| crystal | space group | system | functional | remark | EA [eV] | observed |
|---|---|---|---|---|---|---|
| Ge2Si3 | #12 | (001) facet, film thickness: 10.6 Å, termination: H | RPBE | - | 3.44 | - |
| zinc-blende CdO | - | (110) facet, film thickness 7.2 Å | DFT-PBEsol | - | 5.19 | - |
| GeBi2Te4 | - | Te-site S (S_{Te}) (next to 3 Bi) in a sheet, sublattice concentration 1/16 | HSE06@PBE | doubtful | 4.30 | - |
| WSSe | #156 | 2D sheet, 3 monolayers | HSE06@PBE | doubtful | 5.01 | - |
| c-BN | - | (110) facet, film thickness 6.4 Å | DFT-PBE | - | 4.27 | BN (cubic, F-43m): electron affinity -0.3 eV |
| Al2PAs | #160 | (11-20) facet, film thickness 13.8 Å | PBE+D3 | - | 4.50 | - |
| InTe | #12 | (110) facet, film thickness 16.6 Å | DFT-PBEsol | - | 5.05 | - |
| InSb3Te6 | #6 | 2D sheet, thickness 1 layer | PBE+D3(BJ) | doubtful | 4.60 | - |
| PbTe | - | slab model of the (010) surface, t ≈ 8 Å, outermost Te atoms replaced with Se | DFT (LDA) | - | 4.59 | - |
| AlAs | - | slab model of the (110) surface, around 14 Å in thickness | DFT (LDA) | - | 4.57 | - |
| thortveitite (Sc2Si2O7) | C2/m | (110) surface, 15.2 Å film | WC | - | 3.07 | - |
| PtSnS2Se2 | #6 | 2D sheet, thickness 1 layer | vdW-DF-cx | doubtful | 5.09 | - |
| rock-salt PbSe | #225 | (110) facet, film thickness 8.6 Å | r2SCAN+SOC | - | 3.81 | PbSe (Fm-3m): electron affinity 4.2 eV |
| ZnO | - | (10-10) facet, film thickness 11.4 Å | DFT-PBE | - | 4.90 | electron affinity 4.6 eV (single crystal, (10-10) face, sputtered and annealed, extrapolated to time zero after annealing, ARUPS) |
| ZrLi2F6 | #162 | (10-10) facet, film thickness 4.3 Å | DFT-PBEsol | - | 1.86 | - |
| MoSTe | - | 2D sheet | DFT (LDA) | doubtful | 4.86 | - |
| orthorhombic GeS | - | 2D sheet, 2 monolayers | PBE0@PBE | - | 2.86 | GeS (Pnma): electron affinity 4.11 eV (photoemission ionisation energy minus band gap) |
| Y2O3 | #56 | (010) facet, film thickness 6.1 Å | DFT-PBEsol | - | 3.07 | Y2O3 (Ia-3): electron affinity 1.84 eV |
| CuPt-ordered Ga2PAs | - | (11-20) facet, film thickness 8.0 Å | PBEsol+D3 | - | 4.15 | - |
| Ge2SSe | #11 | 2D sheet, thickness 1 layer | HSE06@PBE | - | 3.08 | - |
| AlYO3 | #167 | (11-20) facet, film thickness 10.5 Å | DFT-PBEsol | - | 2.50 | - |
| NbTaLi2O6 | #148 | (11-20) facet, film thickness 7.8 Å | HSE06@PBE | - | 3.48 | - |
| wurtzite GaP | P63mc | (11-20) surface, 3.9 Å film | HSE06@PBE | - | 3.52 | GaP (F-43m): electron affinity 4 eV (300 K) |
| monoclinic HfO2 | #14 | (001) facet, film thickness 5.2 Å | DFT-PBEsol | doubtful: the cells may differ in a second way, such as a distortion that only some of them made, so their differences needn't come from the stated change | 2.89 | HfO2 (phase not stated): electron affinity 2.7 eV |